Calculated properties

When MnCo2Al3 (space group #123) is calculated with vdW-DF-cx, the density of states within about 0.2 eV of the Fermi energy is 0.494 states/eV per atom, the DOS spin polarization near E_F is -18.95 % and the highest spin moment of any atom is 1.872 μB.
When CuMnO2 (space group #2) is calculated with HSE06 hybrid DFT, the total magnetic moment per atom is 0.0 μB/atom.
We ran HSE06 hybrid DFT on CuCNS (space group P63mc) (-4.5% uniaxial strain along [11-20]) and found that its volume is 18 Å^3/atom. Experimentally, unstrained CuCNS (Pbca) has a volume of 16.53 Å³/atom (diffraction).
When Hf2Pt2GaBi (space group #31) is calculated with LC-ωPBE (remark: doubtful: it includes the strain energy of another functional's geometry), the energy relative to the I-42d ordering is 102.4 meV atom⁻¹.
When strontium sulfite (space group #11) is calculated with DFT-LDA, the m_h* (harmonic average over directions) is 1.998 mₑ.
We ran PET-OMat-S (machine-learned potential) on β-Si3N4 (space group P63/m) (-2.4% uniaxial strain along [0001], other dimensions held) and found that its total energy per atom referenced to zero strain is 10.10 meV atom⁻¹ and its σ (uniaxial, tension positive) is -13.05 GPa.
We ran DFT (PBEsol) on α-UH2O4 (under biaxial strain of +1% in the (100) plane) and found that its volume is 11 Å^3/atom. Experiment gives unstrained UH2O4 (Pbca) a volume of 12.59 Å³/atom (diffraction).
When Na2SnTe3 (space group #36) (in the unit cell of Ag2SnTe3) is calculated with HSE06 hybrid DFT, the calculated min. direct gap is 1.397 eV.
When MgZn4SSe4 (space group #160) (under biaxial strain of +0.75% in the (10-10) plane) is calculated with DFT (PBEsol), the m_h* (harmonic average over directions) is 0.315 mₑ, the total energy per atom referenced to zero strain is 0.757 meV atom⁻¹ and the direction-averaged in-plane stress σ_ip (positive for tension) is 0.803 GPa.
When RbAuSe (space group #63) (under biaxial strain of +1% in the (001) plane) is calculated with DFT (PBEsol), the mean clamped-ion dielectric constant is 4.824 and the isotropically averaged refractive index n(λ → ∞) is 2.196.
When Fe4Ga3Ge (space group #123) is calculated with DFT (PBEsol), the volume is 12 Å^3/atom.
When high quartz (silica) (+2.4% uniaxial strain parallel to [0001]) is calculated with PBEsol+D3(BJ), the calculated bandgap is 5.6 eV. In the lab, unstrained SiO2 (phase not stated) shows a band gap of 9.0 eV (300 K).
When In2Ga2BAs5 (space group #160) is calculated with DFT-LDA, the density of states within about 0.2 eV of the Fermi energy is 0.035 states/eV per atom.
We ran SOGGA on Sn3SeTe2 (space group #15) (under biaxial strain of -2.4% in the (001) plane) and found that its volume is 28 Å^3/atom.
When Ru5Pt4 (space group I4/mmm) (+2% uniaxial strain along [110]) is calculated with HSE06 hybrid DFT, the density of states within about 0.2 eV of the Fermi energy is 0.571 states/eV per atom, the total energy per atom referenced to zero strain is 6.959 meV atom⁻¹ and the σ (uniaxial, tension positive) is 7.962 GPa.
When Ga4N2AsSb (space group #25) is calculated with DFT (PBEsol), the density ρ is 5.784 g/cm3, the mean nearest-neighbor separation is 2.148 Å, the unit-cell parameter a is 3.168 Å, the unit-cell edge length b is 8.206 Å, the unit-cell edge length c is 5.562 Å and the mean distance between the gallium site and the 2 closest atoms is 2.056 Å.
When BaCaSc4O8 (space group #216) is calculated with SevenNet-0 (machine-learned potential), the formation enthalpy is -3.3 eV atom⁻¹.
We ran SCAN+rVV10 on ScPdGa (space group Pnma) and found that its density of states within about 0.4 eV of the Fermi energy is 0.486 states/eV per atom.
When GeTa4C4Sn (space group #82) is calculated with r2SCAN meta-GGA, the volume is 16 Å^3/atom.
We ran r2SCAN meta-GGA on Ba2PtCuAl4 (space group Amm2) (remark: without LO-TO splitting) and found that its top zone-centre optical mode is 332 cm^-1.
We ran LAK on infinite-layer SrCuO2 (space group P4/mmm) (-3.6% biaxial strain in the (100) plane, other dimensions held) and found that its density of states within about 0.2 eV of the Fermi energy is 0.168 states/eV per atom and its ⟨v_F⟩ is 7.002 10⁵ m/s.
When Co2NiIn (space group P4/mmm) is calculated with HSEsol, the calculated bandgap is 0.0 eV.
When TaPd6Bi (space group P4/mmm) is calculated with HSE06 hybrid DFT, the calculated bandgap is 0.0 eV.
When K4Au2PBi (space group #38) (+2% uniaxial strain parallel to [100]) is calculated with DFT (PBEsol) (remark: doubtful), the m_h* (harmonic average over directions) is 1.097 mₑ.